Benchmark for RbAgSe4 (P212121)

### Band gap
| source | value | notes |
|---|---|---|
| measured | 1.58 eV | optical diffuse reflectance |
| r²SCAN+rVV10 | 1.36 eV | calculated |
| HSE | 1.95 eV | calculated |

### Volume
| source | value | notes |
|---|---|---|
| measured | 29.03 Å³/atom | diffraction |
| r²SCAN+rVV10 | 28.22 Å³/atom | calculated |